Simulation summary

tetragonal ScInBiO$_{2}$ (I4mm, No. 107), +1.2% (001) biaxial strain by rMS-RPBEl -> volume per atom 19 Å³ per atom
AuCuIn4 (P4/mmm), -0.5% biaxial strain in the (110) plane by hybrid DFT (HSE06) -> lowest optical phonon frequency at Γ (imaginary shown as negative) 65.26 1/cm
rhombohedral ordered SnP$_{0.5}$As$_{0.5}$ (R3m, No. 160) by DFT (LDA) -> calculated band gap E$_{g}$ 0.2 eV
rhombohedral Na$_{2}$NiO$_{2}$ (R$\bar{3}$m, No. 166) by PBEsol+SOC -> near-Fermi-level density of states (DOS, window half-width ≈ 0.2 eV) 0.490 states/eV per atom, largest atomic spin magnetic moment 1.071 μB, maximum on-site orbital magnetic moment (absolute value) 0.094 μB
YZrCu2In2 (P-6m2) by hybrid DFT (HSE06) -> near-Fermi-level density of states (DOS, window half-width ≈ 0.2 eV) 0.659 states/eV per atom, Voigt–Reuss–Hill shear modulus 40.87 GPa, Young's modulus E in the Hill approximation 105.6 GPa, elastic stiffness c11 147.6 GPa, elastic stiffness c12 60.45 GPa, elastic stiffness c13 64.15 GPa
monoclinic YAlPAs (Cc, No. 9) by DFT (PBEsol) -> volume per atom 21 Å³ per atom
orthorhombic NbCoMo$_{4}$ (Cmm2, No. 35), +1.6% (001) biaxial strain by DFT (r2SCAN) (remark: without LO-TO splitting) -> top zone-centre optical mode 270 1/cm
Lu3FeSb (Pm-3m) by hybrid DFT (HSE06) -> heat of formation 0.1 eV per atom
tetragonal Rb$_{3}$KNa$_{4}$S$_{4}$ (I4mm, No. 107) by AM05 -> heat of formation -1.0 eV per atom
Rb2NaInI2Cl2 (P2/m) by DFT (LDA) -> volume per atom 35 Å³ per atom
orthorhombic GeS$_{2}$ (Fdd2, No. 43) by rSCAN (remark: doubtful: it includes the strain energy of another functional's geometry) -> heat of formation -0.4 eV per atom; vs observed: GeS2 (P21/c): formation enthalpy = -125 kJ/mol (at 298 K, by fluorine bomb calorimetry)
ZrVCSi (P-3m1) by DFT (r2SCAN) -> near-Fermi-level density of states (DOS, window half-width ≈ 0.2 eV) 0.405 states/eV per atom
rhombohedral CaCdBr$_{2}$ (R$\bar{3}$m, No. 166) by DFT (PBEsol) -> electron effective mass 0.39 m0
Hf2TaN (Cmmm) by r2SCAN+SOC -> heat of formation -0.8 eV per atom
trigonal Ge$_{5}$C (P$\bar{3}$m1, No. 164) by DFT (r2SCAN) -> lowest optical phonon frequency at Γ (imaginary shown as negative) 45.57 1/cm
MgZn2As2 (P-3m1) by hybrid DFT (HSE06) -> B$_{0}$ 67 GPa
cubic RhAsTe (P2$_{1}$3, No. 198) by MS-B86bl -> calculated minimum direct band gap 0.945 eV
tetragonal Pd$_{4}$Se (P$\bar{4}$2$_{1}$c, No. 114), +1.2% uniaxial strain parallel to [001] by DFT (r2SCAN) -> unit-cell edge length a 5.247 Å, c lattice constant 5.759 Å, theoretical density 10.57 g/cm3, mean distance to the closest neighbouring atom 2.464 Å, d$_{min}$(Se–first shell) 2.464 Å, longest Se bond length in the first coordination shell 2.521 Å; vs observed: unstrained Pd4Se (P-421c): density = 10.74 g/cm³ (pycnometry); unstrained Pd4Se (tetragonal, P-421c): a = 5.232, c = 5.647 Å
Y2CS (P63/mmc) by DFT (PBEsol) -> Voigt–Reuss–Hill shear modulus 77.07 GPa, Young's modulus E in the Hill approximation 188.2 GPa, elastic stiffness c11 211.3 GPa, elastic stiffness c12 64.24 GPa, elastic stiffness c13 56.52 GPa, elastic stiffness c33 234.5 GPa
Hf2C (Fd-3m) by DFT (PBEsol) -> volume per atom 16 Å³ per atom
SrAcGaO4 (I4mm), on the lattice of SrAcAlO4 by DFT (r2SCAN) -> static dielectric constant ε$_{0}$ 18
orthorhombic MgZn$_{2}$Te$_{3}$ (Cmc2$_{1}$, No. 36) by SevenNet-l3i5 (machine-learned potential) -> heat of formation -0.6 eV per atom
perovskite KZnF$_{3}$, +3% (001) biaxial strain by DFT (r2SCAN) -> strain energy per atom 9.996 meV atom⁻¹, mean in-plane normal stress in the tension-positive convention 4.134 GPa
KS (Immm) by MACE-MPA-0 (machine-learned potential) -> volume per atom 34 Å³ per atom